DFT results

As4S6 (arsenic(III) sulfide) (space group Fd-3m) | HSE06 | computed energy band gap: 2.97 eV [observed: As4S6 (monoclinic alpha (orpiment), P21/c): band gap 2.7 eV (optical absorption)]
Ni26Pt5AuSnGe30B (space group Pm) | r²SCAN | computed energy band gap: 0.00 eV
CsCdIn2As3 (space group P4_2/mmc) | HSE06 | computed energy band gap: 0.00 eV
Zn4In3GaAs4Te4 (space group P1) | HSE06 | computed energy band gap: 1.32 eV
HfTi3O8 (space group C222) | HSE06 | computed energy band gap: 3.80 eV
Zr2Sb2O7 (space group C2/c) | r²SCAN | computed energy band gap: 2.40 eV
CuGe2N3 (space group Cmc2_1) | HSE06 | computed energy band gap: 1.44 eV
Hg4BeSe5 (space group I-4) | HSE06 | computed energy band gap: 0.62 eV
Cs2BaTe2 (space group P-3m1) | r2SCAN+rVV10 | computed energy band gap: 2.31 eV
Ba3Sr6Mg6Cu6As4P8 (space group C2/m) | HSE06 | computed energy band gap: 0.79 eV
LiCuAl2S4 (space group Pc) | DD-RSH-CAM with spin-orbit coupling | computed energy band gap: 5.02 eV
SrGe (space group Pnma) | r²SCAN | computed energy band gap: 0.00 eV
PbHg2S2O6F8 (space group P-3) | HSE06+D3 | computed energy band gap: 3.27 eV
KNaAgSeCl (space group Cmc2_1) | r2SCAN+rVV10 | computed energy band gap: 0.72 eV
Sr16PdSn7O30(O2) (space group Pm) | r2SCANh | computed energy band gap: 3.14 eV
Hf8W2Mo3Re10Zn (space group C2/m) | PBEsol | computed energy band gap: 0.00 eV